DFT results

formula & symmetry & case & method & formation energy [eV per atom] & lab value \\
\hline
K2SnBr6 & P21/c & - & r²SCAN+rVV10 & -1.33 & formation enthalpy -1214 kJ/mol (at 298 K, by solution calorimetry) \\
NdRu2Si2 & I4/mmm, #139 & - & r2SCAN & -0.95 & - \\
YSbSi2Se6 & R3, #146 & - & rev-vdW-DF2 & -0.73 & - \\
Rb2CuSbCl6 & Fm-3m, #225 & - & r²SCAN+rVV10 & -1.50 & - \\
DyLuS3 & R3, #146 & - & r2SCAN & -2.35 & - \\
Sr2MnMoO6 & R-3, #148 & - & r²SCAN+U & -2.65 & - \\
LaBiO2Se & Cmcm, #63 & - & HSE06+D3 & -2.20 & - \\
Hg3Mn2S3 & Cm, #8 & - & r²SCAN+rVV10 & -0.54 & - \\
(SeCl3)(SO3Cl) & P-1, #2 & - & r²SCAN+D4 & -0.79 & - \\
SrAgGe3 & I4mm, #107 & - & r2SCAN & -0.28 & - \\
FeSeS & P2_1/c, #14 & no spin & r2SCAN & -0.33 & - \\
ReCoNi2 & Pmmn, #59 & no spin & r2SCAN & 0.09 & - \\
NaCd3 & Fm-3m, #225 & - & r2SCAN & -0.08 & - \\
CsTiF5 & Immm, #71 & - & r2SCAN & -3.56 & - \\
InNbF6 & Fm-3m & - & PBE & -2.85 & - \\
Hf3Ni3Sb4 & Amm2 & - & r²SCAN+rVV10 & -0.63 & - \\
PbThCl6 & F222 & - & PBE & -1.82 & - \\
Li4MgNi3O8 & R-3m, #166 & - & r2SCAN & -1.76 & - \\
RbAuCl3 & I4/mmm, #139 & - & r²SCAN+D3 & -1.25 & - \\
Hf2Zr3CSb3 & P6_3/mcm, #193 & - & r2SCAN & -0.79 & - \\
Mn2CrO6 & P-1, #2 & - & r²SCAN+U & -1.90 & - \\
MgPtSn2 & Fm-3m, #225 & - & r2SCAN & -0.09 & - \\
SrMgZnN2 & P3m1 & - & HSEsol & -0.62 & - \\
CaNi4Sn2 & I4/mcm, #140 & - & r2SCAN & -0.32 & - \\